{"compound": "Li2BaCaAs2", "space_group": "#164", "method": "PBE0", "mean atomic volume [Å^3/atom]": 23.5}
{"compound": "CV2", "space_group": "#164", "system": "ε_[0001] = +2%, uniaxial", "method": "HSE06", "calculated E_gap [eV]": 0.00, "experiment": "unstrained VC0.5 (alloy, orthorhombic, Pbcn): band gap 0 eV (a metal, no gap)"}
{"compound": "MgZn3S2Te2", "space_group": "C2", "system": "+1.6% uniaxial strain along [100]", "method": "evGW0@r2SCAN", "calculated E_gap [eV]": 3.07}
{"compound": "CaSn2Sb", "space_group": "P4/mmm", "system": "-3% biaxial strain in the (001) plane", "method": "MS-B86bl", "mean atomic volume [Å^3/atom]": 26.4}
{"compound": "Mo", "space_group": "Im-3m", "system": "+1.6% biaxial strain in the (111) plane, other dimensions held", "method": "PBEsol", "density of states N(E) averaged over approximately E_F ± 0.2 eV [states/eV per atom]": 0.629, "average v_F [10⁵ m/s]": 7.772, "intraband plasma frequency ω_p (isotropic average) [eV]": 8.490, "intraband plasma energy for polarisation parallel to the basal plane [eV]": 8.492, "c-axis unscreened plasma energy [eV]": 8.484, "product of resistivity and electron mean free path, averaged over directions [10⁻¹⁶ Ω m²]": 6.137, "experiment": "Mo (Im-3m): product of resistivity and mean free path 7.7 10⁻¹⁶ Ω m² (film, 295 K, by Fuchs' model, Fuchs-Sondheimer fit of resistivity against thickness); unstrained Mo (Im-3m): plasma energy 7.5 eV, plasma energy 7.46 eV (by Drude fit to optical constants)"}
{"compound": "FeRhF6", "space_group": "#148", "method": "BLYP", "calculated E_gap [eV]": 0.50}
{"compound": "Sc3Te2Se", "space_group": "#164", "system": "ε_[0001] = -1.5%, uniaxial", "method": "PBEsol", "density of states N(E) averaged over approximately E_F ± 0.2 eV [states/eV per atom]": 0.720, "energy difference ΔE with respect to the unstrained lattice [meV atom⁻¹]": 0.809, "uniaxial stress (tension positive) [GPa]": -0.790}
{"compound": "MgHfIr2", "space_group": "Fm-3m", "method": "PBEsol", "mean atomic volume [Å^3/atom]": 15.8}
{"compound": "CrZrWN3", "space_group": "P3m1", "method": "r2SCAN+rVV10", "formation enthalpy [eV atom⁻¹]": -0.80}
{"compound": "ZrAgSn", "space_group": "#186", "method": "PBEsol", "mean atomic volume [Å^3/atom]": 20.1}
{"compound": "Na2MoOBr5", "space_group": "#107", "method": "MACE-MPA-0 (machine-learned potential)", "remark": "not the ground state", "mean atomic volume [Å^3/atom]": 32.6}
{"compound": "Hf2SnSSe5", "space_group": "#8", "system": "ε_[010] = +3%, uniaxial", "method": "r2SCAN+D3(BJ)", "a-axis lattice constant [Å]": 6.488, "lattice constant b [Å]": 11.59, "cell length c [Å]": 6.192, "volumetric mass density [g/cm³]": 6.438, "nearest-neighbor distance averaged over all atoms [Å]": 2.625, "shortest Hf–X distance (X in the first shell) [Å]": 2.539}